First-principles data

NaMoTl2F6 (Fm-3m, cubic) was studied in PET-OMat-S (machine-learned potential) (remark: without LO-TO splitting), where its top zone-centre optical mode equals 493 cm^-1.
RaMg2S3 (Immm) was studied in PBEsol, where its mean atomic volume equals 23 Å3/atom.
Within PBEsol, CuTiP2 (P4/nmm) (remark: doubtful: the average over energy may be far from the value at the Fermi level itself, and can even change the other way) is found to have a density of states within about 0.2 eV of the Fermi energy of 0.358 states/eV per atom.
Within PBEsol, Ti4CuGa (I422, tetragonal) is found to have a bulk modulus B of 130 GPa.
Within r²SCAN+rVV10, Ga2Al4N5P (P3m1) is found to have a mean atomic volume of 12 Å3/atom.
Within rigid-ion Morse (force field), α-strontium metasilicate ((001) plane strained biaxially by +3.6%) is found to have a mean atomic volume of 16 Å3/atom. Measurements on unstrained SrSiO3 (C2/c) find a volume of 14.92 Å³/atom (293 K, diffraction).
Pb3S2Te (P-3m1, trigonal) was studied in PET-OMAD-S (machine-learned potential), where its mean atomic volume equals 28 Å3/atom.
Within HSE06+D3(BJ), InAlS3 (C2/m, monoclinic) (remark: doubtful) is found to have a directionally averaged hole effective mass (harmonic mean) of 1.380 mₑ.
ScCuZnAl (F-43m, cubic) was studied in SCAN, where its mean atomic volume equals 15 Å3/atom.
Within PBEsol, Zr2VIn (P4/mmm) (on the lattice of Zr2TaIn) (remark: doubtful) is found to have a net spin moment of 0.2 μB/atom.
white P (P-1) (at 1.5 GPa) was studied in rVV10, where its mean atomic volume equals 24 Å3/atom. Experimentally, P (P-1) at ambient pressure has a volume of 26.47 Å³/atom (158 K, diffraction).
Ru2CuAl3 (Cmmm, orthorhombic) (in the Ru2AuAl3 lattice) was studied in PBEsol, where its calculated VBM–CBM gap equals 0.0 eV.